First-principles data

According to r2SCAN, InGaAlVAs4 (Pm, #6) has a lowest zone-centre optic mode frequency (negative when imaginary) of 45.77 cm^-1.

According to vdW-DF-C09, 8H-ZnS (-0.8% biaxial strain in the (11-20) plane) has a volume of 19.6 Å³/atom. In experiments on unstrained ZnS (8-layer polytype, P63mc), the volume is 19.71 Å³/atom (diffraction).

At the HSE06 level, Li3CuCl4 (R3m, #160) shows a unit-cell edge length a of 3.872 Å, a lattice constant c of 37.79 Å, a theoretical density of 2.296 g/cm3 and an average nearest-neighbor distance of 2.364 Å.

According to r2SCAN, ordered Mg0.2Hg0.8O (I4/m, #87) has an average DOS within approximately ±0.2 eV of the Fermi level of 0.298 states/eV per atom.

At the DD-r2SCANH level, ordered LiSrP0.5Sb0.5 (P-6m2, #187) (on the lattice of Li2Sr2PAs) shows a calculated direct gap E_g,dir of 1.856 eV.

According to PET-MAD-S 1.6 (machine-learned potential), Ga6Si5 (R-3c, #167) has a Hill-averaged shear modulus G_H of 47.71 GPa, an isotropic Young's modulus in the Voigt–Reuss–Hill (VRH) scheme of 118.7 GPa, an elastic tensor component C11 of 136.8 GPa, an elastic tensor component C12 of 45.18 GPa, an elastic tensor component C13 of 45.11 GPa and an elastic tensor component C33 of 153.3 GPa.

According to LDA, HfZr3Se6Te2 (P3m1) (+1.5% biaxial strain in the (0001) plane) has a calculated E_g of 0.00 eV.

At the r2SCAN level, CaSc2SnO6 (R3, #146) shows a calculated E_g of 4.29 eV.

According to SG4, Mg2PtO4 (Cmmm) has a volume of 11.0 Å³/atom.

At the rigid-ion Morse (force field) level, SrAl2O4 (C2, #5) (-0.75% biaxial strain in the (010) plane) shows a total energy per atom referenced to zero strain of 0.528 meV/atom and an average in-plane normal stress (+ tensile, − compressive) of -0.837 GPa.

According to HSE06, MgAgTe2 (Amm2, #38) (remark: doubtful: it relaxed to a cell whose proportions differ from the given one's by over 8%) has a formation enthalpy of -0.45 eV atom⁻¹.

According to r2SCAN+rVV10, LaNiCuSi2 (I-4m2, #119) has a calculated E_g of 0.00 eV.

At the rev-vdW-DF2 level, AlTe (R3m, #160) shows a lowest zone-centre optic mode frequency (negative when imaginary) of 47.89 cm^-1, an average κ_L at 300 K of 12.88 W/(m·K), a lattice contribution to the thermal conductivity normal to the c axis at 300 K of 18.51 W/(m·K) and an average lattice thermal conductivity of the isotopically pure crystal at 300 K of 14.27 W/(m·K).

At the PBEsol level, NaNO2 (Imm2, #44) shows a formation enthalpy of -0.95 eV atom⁻¹. Measurements on it find a formation enthalpy of -85.9 kcal/mol (298 K).

According to r2SCAN, AlLaRu2Ge2 (P4mm) has an average DOS within approximately ±0.2 eV of the Fermi level of 0.544 states/eV per atom, a Drude ħω_p (rms average over x, y and z) of 3.155 eV, a ħω_p,ab of 2.729 eV, a Drude plasma frequency for light polarized along c of 3.870 eV, a direction-averaged resistivity scaling figure of merit (ρ_0λ) of 18.93 10⁻¹⁶ Ω m² and a basal-plane resistivity scaling figure of merit (ρ_0λ) of 24.61 10⁻¹⁶ Ω m².

At the SOGGA level, tetragonal Fe2B shows a magnetic moment of 1.09 μ_B/atom. Experimentally, it has a saturation moment per atom of 1.28 μB (Al2Cu type, bulk magnetic measurements).

According to PET-OMAD-S (machine-learned potential), ordered SrS0.25Se0.75 (P4/mmm, #123) has an incompressibility of 47 GPa.

According to PET-OMAD-S (machine-learned potential), RbAgTl2BrCl3 (Pm) has a volume of 31.6 Å³/atom.

According to MS-B86bl, W6B3C (Amm2, #38) has an average DOS within approximately ±0.2 eV of the Fermi level of 0.486 states/eV per atom.

At the r2SCAN+SOC level, NbTa2C2 (R-3m, #166) shows a volume of 12.8 Å³/atom.

At the LDA level, SiGe4C (P3m1, #156) (remark: without LO-TO splitting) shows a highest optical phonon frequency at Γ of 653 cm^-1.

According to GAM, WAlSe4 (C2/m, #12) has a lowest zone-centre optic mode frequency (negative when imaginary) of 47.17 cm^-1.

At the LDA level, AuZn5 (P-62m, #189) (-0.5% biaxial strain in the (0001) plane) shows an average DOS within approximately ±0.2 eV of the Fermi level of 0.182 states/eV per atom.

At the r2SCAN level, MoP2 (C2/m) (at 12 GPa) shows a calculated E_g of 0.00 eV. As measured, MoP2 (orthorhombic Cmc21) at ambient pressure has a band gap of 0 eV (metallic, no gap).